Task: estimate the MACE-MPA-0+D3(BJ) (machine-learned potential) result for MgSnAs2O8 in C2/m.
Answer: volume per atom 12.5 Å3/atom

Q: What does PBEsol give for Cd3BeS2Te2 in Pm (-0.75% biaxial strain in the (001) plane)?
A: The volume per atom is 26.0 Å3/atom.

Task: estimate the PBEsol result for trigonal Pb3Au2Hg2Sb4 in P-3m1.
Answer: volume per atom 27.3 Å3/atom

Q: What does EAM (force field) give for AlNi2Cu5 in C2/m (at 5 GPa)?
A: The volume per atom is 11.5 Å3/atom.

Task: estimate the LDA result for hexagonal palladium monotelluride in P6_3mc.
Answer: volume per atom 24.6 Å3/atom
Measurements on PdTe (P63/mmc) find a volume of 21.17 Å³/atom (diffraction).

Q: What does PET-OMAD-S+D3(BJ) (machine-learned potential) give for tetragonal P3Cl14Br in I4/m (ε_[110] = -3%, uniaxial)?
A: The volume per atom is 23.8 Å3/atom.

Task: estimate the mBEEF result for cubic CrIn in Fd-3m.
Answer: volume per atom 19.0 Å3/atom

Task: estimate the r2SCAN result for AsTlF6 in R-3.
Answer: volume per atom 15.1 Å3/atom

Q: What does PBEsol give for tetragonal CaCu2O2 in I4_1/amd?
A: The volume per atom is 12.9 Å3/atom.

Task: estimate the r2SCAN result for tetragonal ScMn2Sn2 in I4/mmm (remark: not the ground state; doubtful).
Answer: volume per atom 21.4 Å3/atom

Q: What does r2SCAN give for LiLa2FeO6 in R-3 (-1% biaxial strain in the (11-20) plane) (remark: not the ground state)?
A: The volume per atom is 11.1 Å3/atom.

Q: What does LDA give for tetragonal BaVNiP2 in I-4m2 ((001) biaxial strain, ε = +2%)?
A: The volume per atom is 18.6 Å3/atom.

Task: estimate the PET-OMat-S (machine-learned potential) result for cubic ZrIrAs in P-43m.
Answer: volume per atom 20.4 Å3/atom

Q: What does PBEsol give for Zn3Al4Ga in R-3m?
A: The volume per atom is 15.6 Å3/atom.

Task: estimate the r2SCAN result for tetragonal SrAg6As2 in P4/mmm (at 12 GPa).
Answer: volume per atom 17.9 Å3/atom

Q: What does r2SCAN give for YCoF6 in R-3?
A: The volume per atom is 14.3 Å3/atom.

Q: What does PET-OMat-S (machine-learned potential) give for WCo5 in Amm2?
A: The volume per atom is 11.6 Å3/atom.

Task: estimate the PBEsol result for Lu4FeZn3 in P4/mmm.
Answer: volume per atom 19.2 Å3/atom

Q: What does r2SCAN+rVV10+SOC give for orthorhombic Ru2Ni3Al3Si2 in Amm2?
A: The volume per atom is 11.9 Å3/atom.

Q: What does HSE06 give for palmierite-type strontium orthovanadate ((10-10) biaxial strain, ε = +1%)?
A: The volume per atom is 14.3 Å3/atom.
In experiments on unstrained Sr3V2O8 (R-3m), the volume is 14.10 Å³/atom (diffraction).

Q: What does vdW-DF2 give for tetragonal Sr4Sb2O in I4mm?
A: The volume per atom is 32.6 Å3/atom.

Q: What does PBEsol give for monoclinic InMoW2Se3 in P2_1/m?
A: The volume per atom is 21.6 Å3/atom.

Q: What does PBEsol give for tetragonal Ba2TaPbO6 in P4/mmm?
A: The volume per atom is 15.2 Å3/atom.

Q: What does GAM give for tetragonal NaTl2TaSe4 in I-42m?
A: The volume per atom is 33.3 Å3/atom.